First-principles data

Q: What does MACE-MPA-0 (machine-learned potential) give for NiAu2 [C2/m] (at 8 GPa)?
A: The volume is 15 Å³ per atom.

Q: What does optB88-vdW give for rhombohedral TiScBr6 [R-3, no. 148]?
A: The volume is 27 Å³ per atom.

Task: estimate the PET-OMat-S (machine-learned potential) result for tetragonal Ca2SSe [I-42d, no. 122].
Answer: volume 34 Å³ per atom

Task: estimate the DFT-PBEsol result for tetragonal Pt5NiPdSi2 [I-4m2, no. 119] (-0.5% biaxial strain in the (001) plane).
Answer: volume 16 Å³ per atom

Task: estimate the DFT-r2SCAN result for rhombohedral La2PbHfO6 [R3, no. 146].
Answer: volume 16 Å³ per atom

In experiments on CuBiS2 (Pnma), the volume is 21.85 Å³/atom (diffraction).
Q: What does DFT-r2SCAN give for rhombohedral CuBiS2 [R-3m, no. 166]?
A: The volume is 20 Å³ per atom.

Q: What does r2SCAN+rVV10 give for Pt2Ni3Sn4 [P3m1]?
A: The volume is 17 Å³ per atom.

Q: What does DFT-HSE06 give for cubic ZnHg3Te4 [P-43m, no. 215]?
A: The volume is 34 Å³ per atom.

Task: estimate the DFT-PBEsol result for hexagonal InGaS3 [P61, no. 169] (+1% biaxial strain in the (0001) plane).
Answer: volume 24 Å³ per atom

Task: estimate the DFT-PBEsol result for Nb2Ti3V4 [P-3m1].
Answer: volume 15 Å³ per atom

Task: estimate the HSEsol result for LaN2 [Fm-3m].
Answer: volume 16 Å³ per atom

Task: estimate the DFT-HSE06 result for orthorhombic Hf4TiMo [Amm2, no. 38].
Answer: volume 21 Å³ per atom

Task: estimate the DFT-HSE06 result for tetragonal NaGaTe2 [P-4m2, no. 115] (+1% biaxial strain in the (001) plane).
Answer: volume 35 Å³ per atom

Q: What does DFT-PBEsol give for perovskite strontium molybdate(IV) [Pm-3m, no. 221]?
A: The volume is 12 Å³ per atom.

Task: estimate the DFT-r2SCAN result for orthorhombic Ba3SnS4 [Pmm2, no. 25].
Answer: volume 31 Å³ per atom

Q: What does EAM (force field) give for NiCu6 [C2/m]?
A: The volume is 12 Å³ per atom.